{"formula": "GaInSbAs", "sg": "I212121", "xc": "SevenNet-0 (machine-learned potential)", "isotropic shear modulus μ (Hill approximation) [GPa]": 16.34, "E_VRH [GPa]": 43.57, "VRH Poisson's ratio": 0.333, "hardness (Vickers, empirical estimate) [GPa]": 2.468, "speed of sound (longitudinal, polycrystalline) [km/s]": 3.504, "vt (polycrystal) [km/s]": 1.754}
{"formula": "ordered Ga0.6In0.4Sb", "sg": "Imm2", "xc": "GGA-PBEsol", "calculated band gap [eV]": 0.00, "observed": "Ga0.6In0.4Sb (alloy, F-43m): band gap 0.4 eV (polycrystal, 300 K, electrical and optical)"}
{"formula": "TiFe2BaO6", "sg": "R3", "xc": "GGA-PBE", "calculated smallest direct gap [eV]": 0.899}
{"formula": "NbBiTe4", "sg": "Pmn21", "xc": "LDA", "remark": "doubtful: it includes the strain energy of another functional's geometry", "E_f [eV atom⁻¹]": -0.20}
{"formula": "TiSnMn2O6", "sg": "R3", "xc": "PBE+U", "remark": "doubtful", "reciprocal of the direction-averaged inverse hole effective mass [m_e]": 2.572}
{"formula": "reidite (ZrSiO4)", "sg": "I41/a", "xc": "GGA-PBEsol", "remark": "doubtful", "electron effective mass m* [m_e]": 3.45}
{"formula": "ZnLiC12", "sg": "P6/mmm", "case": "ε_biax = +1.6% in the (11-20) plane", "xc": "PBE+D4", "electronic density of states near the Fermi level (within about 0.4 eV) [states/eV per atom]": 0.134}
{"formula": "PbSi3C2Ge2", "sg": "P3m1", "xc": "GFN1-xTB (tight binding)", "mean atomic volume [Å³/atom]": 17.3}
{"formula": "PtS2", "sg": "P-3m1", "xc": "PBE+D3(BJ)", "elastic stiffness coefficient c44 [GPa]": 48.24, "VRH Poisson's ratio": 0.185}
{"formula": "AlNi6Co", "sg": "P4/mmm", "xc": "GGA-PBE", "magnetic moment per atom [μ_B/atom]": 0.57}
{"formula": "ilmenite NaBiO3", "sg": "R-3", "case": "+1.8% shear strain between [11-20] and [1-100]", "xc": "GGA-PBEsol", "E(ε) − E(0) [meV per atom]": 0.562, "τ [GPa]": 0.688}
{"formula": "fluorite-type PbF2", "case": "ε_biax = -1.2% in the (001) plane", "xc": "PET-OMAD-S (machine-learned potential)", "mean atomic volume [Å³/atom]": 16.9, "observed": "unstrained PbF2 (Fm-3m): volume 18.02 Å³/atom (diffraction)"}
{"formula": "TaNbN", "sg": "Cm", "xc": "LAK", "electronic density of states near the Fermi level (within about 0.2 eV) [states/eV per atom]": 0.334}
{"formula": "ordered In0.5Sc0.5N", "sg": "R3m", "xc": "PET-OMat-S (machine-learned potential)", "bulk modulus K [GPa]": 127}
{"formula": "Al5CuCo", "sg": "Cm", "xc": "GGA-PBEsol", "mean atomic volume [Å³/atom]": 14.0}
{"formula": "BaBiO3", "sg": "Pm-3m", "case": "started as Pm-3m", "xc": "GGA-PBE", "electronic density of states near the Fermi level (within about 0.2 eV) [states/eV per atom]": 0.172, "energy per atom referenced to the Fm-3m structure [meV per atom]": 0.89}